{"compound": "gallium aluminum telluride (Ga5Al3Te8)", "space_group": "P3m1", "method": "PBE+D3(BJ)", "volume [Å³/atom]": 30.1}
{"compound": "tungsten molybdenum nitride (WMoN2)", "space_group": "P-3m1", "system": "under biaxial strain of +3% in the (11-20) plane", "method": "DFT-r2SCAN", "volume [Å³/atom]": 10.5}
{"compound": "C15 ZrFe2", "space_group": "Fd-3m", "method": "DFT-r2SCAN", "volume [Å³/atom]": 14.9, "experimental value": "volume = 14.83 Å³/atom (diffraction)"}
{"compound": "CoAl", "space_group": "R-3m", "system": "R-3m order", "method": "DFT-PBE", "calculated electronic band gap [eV]": 0.00, "experimental value": "CoAl (Pm-3m): band gap = 0 eV (metallic, no gap)"}
{"compound": "TiCrRu2N2", "space_group": "P4mm", "method": "DFT-PBEsol", "DOS within ~0.2 eV of EF [states/eV per atom]": 1.230}
{"compound": "trigonal Te", "space_group": "P3121", "system": "+2% biaxial strain in the (0001) plane, other dimensions held", "method": "DFT-PBE", "remark": "doubtful: the gap is so narrow that the bands may be inverted", "me* [m_e]": 0.06, "experimental value": "unstrained Te (P3121): electron mass = 0.08 m_e"}
{"compound": "SbGaS2Te", "space_group": "Imm2", "method": "DFT-PBEsol", "min. optical phonon freq. at Γ (imag. as negative) [cm-1]": -132.7}
{"compound": "Cd2TeSe", "space_group": "P-4m2", "system": "under biaxial strain of -4.5% in the (001) plane, other dimensions fixed", "method": "PW91", "calculated electronic band gap [eV]": 0.45}
{"compound": "ruthenium vanadium oxide (RuVO4)", "space_group": "Cmmm", "method": "DFT-PBEsol", "volume [Å³/atom]": 9.9}
{"compound": "Na2La2Si3O10", "space_group": "I4/mmm", "system": "-2.4% biaxial strain in the (001) plane", "method": "PET-OMAD-S (machine-learned potential)", "E(ε) − E(0) [meV atom⁻¹]": 6.428, "mean biaxial stress (tension positive) [GPa]": -5.446}
{"compound": "V2WMo intermetallic", "space_group": "Fm-3m", "method": "vdW-DF", "c44 [GPa]": 45.42, "ν (Hill average)": 0.373, "polycrystalline P-wave velocity [km/s]": 5.411, "polycrystalline transverse sound velocity [km/s]": 2.437, "elastic-constant Debye temperature TD [K]": 331.5}
{"compound": "Pb2Hg2SeTe3", "space_group": "Pm", "method": "SevenNet-0 (machine-learned potential)", "formation enthalpy [eV/atom]": -0.27}
{"compound": "hcp tantalum metal", "space_group": "P63/mmc", "method": "optB88-vdW", "min. optical phonon freq. at Γ (imag. as negative) [cm-1]": -65.39}
{"compound": "tantalum tungsten molybdenum phosphide (TaWMoP3)", "space_group": "P3m1", "system": "uniaxial strain ε = +3% along [0001]", "method": "DFT-PBEsol", "calculated electronic band gap [eV]": 0.00}
{"compound": "Al2AsSb", "space_group": "P-4m2", "method": "DFT-PBEsol", "c13 [GPa]": 46.31, "c33 [GPa]": 92.44, "c44 [GPa]": 42.71}
{"compound": "SnCdSeTe", "space_group": "P4/mmm", "system": "keeping the SnGeSeTe lattice", "method": "PET-OMAD-S (machine-learned potential)", "min. optical phonon freq. at Γ (imag. as negative) [cm-1]": -43.33}
{"compound": "gallium aluminum arsenide (GaAlAs2)", "space_group": "P3m1", "system": "pressure: 1 GPa", "method": "PBE0@PBE", "calculated electronic band gap [eV]": 2.31}
{"compound": "MnFeC2O6", "space_group": "R-3", "system": "under biaxial strain of +3% in the (0001) plane", "method": "PBEsol+U", "maximum atom-resolved spin moment [μ_B]": 4.667}
{"compound": "zinc-blende SiSn", "system": "[111] axis strained by +2%, remaining dimensions unchanged", "method": "PBE0", "remark": "doubtful: the step to a band edge, which was taken from another method's bands, may not hold here", "calculated electronic band gap [eV]": 1.51}
{"compound": "Cr2PtSe2Te4", "space_group": "P3m1", "method": "rev-vdW-DF2", "formation enthalpy [eV/atom]": -0.30}
{"compound": "KLaC2O6", "space_group": "Cm", "system": "+3% biaxial strain in the (001) plane", "method": "DFT-PBEsol", "volume [Å³/atom]": 13.8}
{"compound": "SnGe", "space_group": "F-43m", "method": "AM05+SOC", "remark": "doubtful: it includes the strain energy of another functional's geometry", "formation enthalpy [eV/atom]": 0.03}
{"compound": "Ba2YNbO6", "space_group": "P4/mmm", "system": "P4/mmm order with 33% unlike pairs", "method": "PET-OMat-S (machine-learned potential)", "volume [Å³/atom]": 15.7, "experimental value": "Ba2YNbO6 (Fm-3m): volume = 14.99 Å³/atom (diffraction)"}
{"compound": "scandium indium gallium nitride (ScInGaN3)", "space_group": "Imm2", "method": "optB88-vdW", "me* [m_e]": 0.20}
{"compound": "B20 manganese monosilicide", "method": "DFT-r2SCAN", "net magnetization [μB per atom]": 0.98, "experimental value": "saturation moment per atom = 0.2 μB (B20, spontaneous moment per Mn; helimagnetic in zero field)"}
{"compound": "Tl2ZnZrS4", "space_group": "C2/m", "system": "+1% biaxial strain in the (001) plane", "method": "DFT-PBE", "volume [Å³/atom]": 24.0}
{"compound": "iridium cobalt nickel silicide (IrCoNi2Si4)", "space_group": "Pm", "system": "under biaxial strain of +2.4% in the (001) plane", "method": "DFT-PBEsol", "volume [Å³/atom]": 12.7}
{"compound": "ZnCdAl intermetallic", "space_group": "P4mm", "method": "DFT-PBEsol", "remark": "doubtful", "cell parameter along the c axis [angstrom]": 6.415}
{"compound": "ZrTiSnSe6", "system": "sheet, +1.2% biaxial strain in its plane", "method": "DFT-PBEsol", "ionisation energy [eV]": 5.69}
{"compound": "lithium gold arsenide (Li2AuAs)", "space_group": "Fm-3m", "method": "PW91", "remark": "without LO-TO splitting", "maximum zone-center phonon frequency (no LO-TO splitting) [cm-1]": 332}
{"compound": "layered lithium cobaltate", "system": "under biaxial strain of -1.5% in the (11-20) plane", "method": "BLYP", "min. optical phonon freq. at Γ (imag. as negative) [cm-1]": 226.6}
{"compound": "zirconium titanium oxide (Zr3TiO8)", "space_group": "I-42m", "method": "DFT-PBE", "theoretical density [g/cc]": 5.538, "average nearest-neighbor distance [angstrom]": 1.987, "lattice parameter along the a axis [angstrom]": 5.060, "cell parameter along the c axis [angstrom]": 10.53, "average distance from the Ti site to its 4 nearest neighbors [angstrom]": 1.864}